Simulation summary

Experimentally, CO2 (alpha-CO2 (cubic), Pa-3) has a highest zone-centre phonon of 2344 cm⁻¹ (film, 65 K, infrared transmission spectroscopy). Within LDA, cubic CO2 (space group Fd-3m, #227) (remark: without LO-TO splitting) is found to have a top optical phonon of 1405 cm⁻¹.

Within CHGNet 0.3.0+D3(BJ) (machine-learned potential), CdI2-type MgI2 (remark: without LO-TO splitting) is found to have a top optical phonon of 165 cm⁻¹.

Within MACE-MPA-0 (machine-learned potential), rhombohedral Pb2SSe (space group R-3m, #166) (at 1 GPa) (remark: without LO-TO splitting) is found to have a top optical phonon of 184 cm⁻¹.

cubic K2TlIn (space group F-43m, #216) was studied in PBE+D3(BJ) (remark: without LO-TO splitting), where its top optical phonon equals 136 cm⁻¹.

orthorhombic BaSrTi2O6 (space group Amm2, #38) (+2.4% biaxial strain in the (001) plane, other dimensions held) was studied in r2SCAN (remark: without LO-TO splitting), where its top optical phonon equals 650 cm⁻¹.

trigonal Cu2InGaO4 (space group P-3m1, #164) was studied in PBE (remark: without LO-TO splitting), where its top optical phonon equals 691 cm⁻¹.

wurtzite AlP (space group P63mc, #186) was studied in MACE-MPA-0+D3(BJ) (machine-learned potential) (remark: without LO-TO splitting), where its top optical phonon equals 413 cm⁻¹.

As measured, unstrained AgF (Fm-3m) has a zone-centre TO phonon of 176 cm⁻¹ (low temperature). Within LDA, B2 AgF (+1% biaxial strain in the (001) plane) (remark: without LO-TO splitting) is found to have a top optical phonon of 176 cm⁻¹.